When the (001) surface of Hf2CrN3 [I4/mmm] (6.6 Å film) is calculated with DFT-r2SCAN, the calculated bandgap is 0.00 eV.
We ran HSE12s on a two-dimensional crystal of SSeW [Pmma] (layer number N = 1) and found that its calculated bandgap is 2.04 eV. As measured, SSeW (P3m1) has an optical gap of 1.9 eV (film, 1 layer, 0 K, photoluminescence).